DFT results

| crystal | space group | case | lab value | theory | remark | result |
|---|---|---|---|---|---|---|
| trigonal magnesium orthogermanate | #164 | - | - | r²SCAN | - | m_e* 0.40 m₀ |
| cubic CoSiC | #216 | - | - | LDA | - | theoretical E_g 0.0 eV |
| trigonal Al2ScN3 | #156 | - | - | PET-OMat-S (machine-learned potential) | - | mean atomic volume 12 Å3/atom |
| 4H-silicon carbide | - | biaxial ε_∥ = +2%, (0001) plane | - | PET-OMat-S (machine-learned potential) | - | elastic strain energy 14.42 meV atom⁻¹; average of the two in-plane principal stresses (tension taken as positive) 10.53 GPa |
| Ca2BiTaO6 | P4/mmm | on the lattice of Sr2BiTaO6 | - | r²SCAN | doubtful | electronic DOS in a window of about ±0.2 eV centered on the Fermi energy 0.104 states/eV per atom |
| Al2SeS | - | two-dimensional structure, biaxially strained in plane by +2% | - | r²SCAN | - | valence band maximum below the vacuum level 6.1 eV |
| cubic Ni5Hf | #216 | - | - | GGA-PBE | doubtful: the k-mesh, or the interpolation on it, may be too coarse | electronic DOS in a window of about ±0.2 eV centered on the Fermi energy 1.085 states/eV per atom |
| α-molybdenum digermanide | - | - | volume 15.65 Å³/atom (diffraction) | GGA-PBEsol | - | mean atomic volume 15 Å3/atom |
| tetragonal GaInMn6N2 | #123 | - | - | MACE-MPA-0 (machine-learned potential) | - | formation energy per atom -0.3 eV/atom |
| ScIrSi3 | I4mm | on the lattice of LaIrSi3 | - | GGA-PBE | - | theoretical E_g 0.0 eV |
| rhombohedral Al2NP | #160 | biaxial ε_∥ = +2.4%, (0001) plane | - | GGA-PBEsol | without LO-TO splitting | ω_max(Γ) 641 cm⁻¹ |
| orthorhombic PdPtCo2 | #47 | biaxial ε_∥ = -0.75%, (001) plane | - | PET-OMat-S (machine-learned potential) | - | average of the two in-plane principal stresses (tension taken as positive) -2.506 GPa |